half-Heusler LiMgSb by HSE06 → calculated minimum vertical gap between the valence and conduction bands 2.18 eV, calculated band gap with SOC 1.26 eV
NaCaPt2Ge (Cc) by r2SCAN → magnetic moment per atom 0.0 μB per atom
ordered Ga<sub>0.5</sub>Al<sub>1.5</sub>O<sub>3</sub> (R-3) by DD-RSH-CAM with spin-orbit coupling → calculated energy by which the lowest direct gap exceeds the band gap with the DD-RSH-CAM functional 0.03 eV
AgNbRb<sub>2</sub>Se<sub>4</sub> (Fddd) by r²SCAN+rVV10 → cell volume per atom 32 A^3/atom [observed: volume = 32.20 Å³/atom (diffraction)]
Fe<sub>4</sub>MnSi<sub>2</sub>V(11-20) surface (R-3m) by r2SCAN → workfunction 4.7 eV
alpha-quartz O<sub>2</sub>Si (P3<sub>2</sub>21) by r²SCAN+U → bulk modulus 38 GPa [observed: bulk modulus = 39 GPa (α-quartz)]
Hf6Co7Ga16 (Fm-3m) by r2SCAN → largest atomic magnetic moment 0.70 μ_B, spontaneous magnetization 0.12 T, Fermi-level spin polarization magnitude 49 %
Cu2SBr (I-42d), (211) surface by r²SCAN+rVV10 → γ<sub>surf</sub> 0.6 J/m^2